DFT results

With r²SCAN, we obtain for HfTaTc$_{2}$ in Fm$\bar{3}$m, No. 225 a bulk modulus of 233 GPa. With r²SCAN, we obtain for Nb$_{3}$Cu$_{2}$Bi$_{2}$ in P4/mmm, No. 123 a formation energy of 0.07 eV/atom. Calculations on Au$_{3}$VTe$_{4}$ in P$\bar{4}$3m, No. 215 with r²SCAN+rVV10 yield a net magnetic moment of 0.00 μB/atom. With r²SCAN+rVV10, we obtain for RbScI3 in P63/mmc a largest atomic moment of 0.41 μB, a magnetisation of 0.00 T and a lead of parallel spins over the best other order of -17 meV per magnetic atom. Calculations on the (100) surface of W5Ge3 in I4/mcm with r²SCAN yield a surface energy of 1.49 J/m2. With r²SCAN+rVV10, we obtain for 1T-TiTe$_{2}$ a net magnetic moment of 0.00 μB/atom. With a learned potential, on slabs that it relaxed and DFT didn't, we obtain for La9C56 in C2/m a mean surface energy of the equilibrium shape, from slabs that a learned potential relaxed and DFT didn't of 0.88 J/m², a share of the equilibrium shape on its main form of face, from slabs that a learned potential relaxed and DFT didn't of 66 %, a flatness of the equilibrium shape, from slabs that a learned potential relaxed and DFT didn't of 5.57, an elongation of the equilibrium shape, from slabs that a learned potential relaxed and DFT didn't of 1.03 and a sphericity of the equilibrium shape, from slabs that a learned potential relaxed and DFT didn't of 0.59. With HSE06, we obtain for CuGaSiTe$_{2}$Se$_{2}$ in C2, No. 5 a theoretical least direct gap of 2.21 eV. With r²SCAN, we obtain for Mg11Ga18S36 in P1 a theoretical band gap of 3.08 eV. Calculations on NaBa$_{4}$B$_{3}$N$_{6}$ in Im$\bar{3}$m, No. 229 with PBEsol yield a volume of 17.2 Å³/atom. In the lab, it shows a volume of 17.72 Å³/atom (diffraction). Calculations on Ta$_{3}$SiN in Cmcm, No. 63 with r²SCAN yield a formation energy of -0.84 eV/atom. With HSE06, we obtain for Mg3B2N4 in P42/nnm a theoretical band gap of 3.65 eV. With r²SCAN, we obtain for Pd$_{4}$AuHg$_{3}$ in P4/mmm, No. 123 a density of 14.83 g/cm³, an energy above competing phases of -4 meV/atom, a cohesive energy of 2.88 eV/atom and a states at Fermi level of 0.26 per eV per atom. With r²SCAN, we obtain for LiNi$_{15}$Si$_{6}$Te$_{6}$ in P$\bar{3}$1m, No. 162 a shear modulus of 30 GPa and a Young's modulus of 78 GPa. With r²SCAN+rVV10, we obtain for Ge(SeO$_{4}$)$_{2}$ in P$\bar{3}$, No. 147 a net magnetic moment of 0.00 μB/atom. Calculations on CuAu$_{6}$Ga$_{2}$ in P$\bar{6}$2m, No. 189 with r²SCAN yield a bulk modulus of 131 GPa. With r²SCAN+rVV10, we obtain for Ca$_{2}$MgSn$_{2}$S$_{5}$ in R$\bar{3}$m, No. 166 a shear modulus of 36 GPa and a Young's modulus of 92 GPa. With HSE06, we obtain for NiBe$_{16}$Si$_{16}$As$_{32}$ in P2, No. 3 a theoretical band gap with spin-orbit coupling of 1.19 eV. With r²SCAN, we obtain for the (10-12) surface of ThFe3Hg2 in P6/mmm a work function of 3.99 eV. Calculations on SrLaCo$_{2}$N$_{2}$ in P4$_{2}$/nnm, No. 134 with r²SCAN yield a net magnetic moment of 0.00 μB/atom. With DD-r²SCANH with spin-orbit coupling, we obtain for BeWO$_{4}$N$_{2}$ in P6$_{3}$mc, No. 186 an excess of the least direct gap over the band gap by DD-r2SCANH of 0.02 eV. With r²SCAN+rVV10, we obtain for Nb2MoO6(SO4)2 in P-1 a formation energy of -2.08 eV/atom. Calculations on MgPdTeO$_{6}$ in P4$_{2}$nm, No. 102 with r²SCAN yield a density of 6.06 g/cm³, an energy above competing phases of 12 meV/atom and a cohesive energy of 4.12 eV/atom. Calculations on La$_{2}$MoO$_{6}$ in I$\bar{4}$2m, No. 121 with HSE06 yield an electronic permittivity of 3.64, a lowest optical vibration at Γ of 56 cm⁻¹ and a highest vibration at Γ, with the longitudinal shift of 992 cm⁻¹. With r²SCAN, we obtain for SnGeSi8 in Cm a net magnetic moment of 0.00 μB/atom. Calculations on Au$_{2}$GaAlO$_{4}$ in P$\bar{3}$m1, No. 164 with HSE06 yield a theoretical least direct gap of 2.66 eV and a theoretical band gap with spin-orbit coupling of 1.29 eV. Calculations on the P$_{S}$ defect in orpiment (As$_{2}$S$_{3}$) with the study of a defect (r²SCAN+rVV10, against HSE06's band edges) yield a defect's formation energy in mid-gap, under the growth that favours it of 1.64 eV. Calculations on Cu(N$_{2}$)(AsF$_{6}$) in Pna2$_{1}$, No. 33 with r²SCAN+rVV10 yield a net magnetic moment of 0.00 μB/atom. Calculations on Zn$_{3}$WO$_{6}$ in I$\bar{4}$2m, No. 121 with r²SCAN+rVV10 yield a shear modulus of 58 GPa and a Young's modulus of 154 GPa. Calculations on spinel CdAl$_{2}$S$_{4}$ in Fd$\bar{3}$m, No. 227 with r²SCAN+rVV10 yield a density of 3.62 g/cm³, an energy above competing phases of -26 meV/atom and a cohesive energy of 4.16 eV/atom. When it is measured, the density is 3.65 g/cm³ (spinel, phase made at high pressure). With LDA, we obtain for the (0001) surface plane of Hf4Cd3PbN2 in P-3m1 a work function of 4.38 eV. With r²SCAN, we obtain for Li8TlPb2BiO12 in P2 (remark: no self-trapped carrier was found) an electron self-trapping energy of 0.00 eV.